First-principles data

optPBE-vdW run on CaCuCl4 (I4/mcm, #140) finished: density of states within about 0.4 eV of the Fermi level = 0.224 states/eV per atom, spin polarisation near the Fermi level = -3.75 %, largest spin moment on one atom = 0.476 μB
MS1 run on LaAg3O4 (Pm-3n), on the lattice of LaCu3O4 finished: density of states within about 0.4 eV of the Fermi level = 0.285 states/eV per atom
OFR2 run on Pt3Tl7 (Im-3m), on the lattice of Pt3In7 (remark: doubtful) finished: density of states within about 0.4 eV of the Fermi level = 0.295 states/eV per atom
AM05 run on LiZrPdGa (P-43m, #215) finished: density of states within about 0.4 eV of the Fermi level = 0.284 states/eV per atom
r2SCAN run on CuRh2O4 (Fd-3m, #227) finished: density of states within about 0.4 eV of the Fermi level = 0.695 states/eV per atom, spin polarisation near the Fermi level = -44.76 %, largest spin moment on one atom = 0.359 μB; vs lab value: CuRh2O4 (tetragonally distorted spinel, I41/amd): ordered moment = 0.56 μB (powder, for Cu, 4 K, neutron scattering)
LDA (VWN) run on Hf2CoAl3 (P63/mmc) finished: density of states within about 0.4 eV of the Fermi level = 0.960 states/eV per atom, largest spin moment on one atom = 0.000 μB
r2SCAN run on HfZr3Co4Pd4In4 (P-43m), on the lattice of HfZr3Co4Ni4In4 finished: density of states within about 0.4 eV of the Fermi level = 0.330 states/eV per atom, spin polarisation near the Fermi level = 26.96 %, largest spin moment on one atom = 1.644 μB
PBEsol run on ordered Zr0.5Hf0.5N (P3m1, #156) finished: density of states within about 0.4 eV of the Fermi level = 0.294 states/eV per atom
r2SCAN run on Nb15V (Cmmm, #65), +6.75% shear strain between [001] and [100] finished: density of states within about 0.4 eV of the Fermi level = 1.340 states/eV per atom, shear stress = 1.189 GPa
r2SCAN run on TiHf2VO8 (C222) (remark: doubtful) finished: density of states within about 0.4 eV of the Fermi level = 0.120 states/eV per atom
r2SCAN+rVV10 run on GePb8C3 (P3m1, #156), -0.5% biaxial strain in the (0001) plane finished: density of states within about 0.4 eV of the Fermi level = 0.413 states/eV per atom, energy relative to the unstrained cell = 0.621 meV/atom, mean in-plane stress, positive in tension = -0.510 GPa
vdW-DF-cx run on Hf3ZrSe3Te5 (P3m1, #156), at 1 GPa finished: density of states within about 0.4 eV of the Fermi level = 0.250 states/eV per atom
r2SCAN+SOC run on Rh4Ni3PtGe4 (P-43m), at 12 GPa finished: density of states within about 0.4 eV of the Fermi level = 0.406 states/eV per atom
r2SCAN run on Fe9O10 (P-1, #2) (remark: not the ground state) finished: density of states within about 0.4 eV of the Fermi level = 0.308 states/eV per atom, spin polarisation near the Fermi level = -99.96 %, largest spin moment on one atom = 3.752 μB
PBEsol run on Ni8CuRhAl10 (I4/mmm, #139) finished: density of states within about 0.4 eV of the Fermi level = 0.424 states/eV per atom
r2SCAN run on Mg4Rh8Al3Si (Pm-3m) (remark: doubtful) finished: density of states within about 0.4 eV of the Fermi level = 0.247 states/eV per atom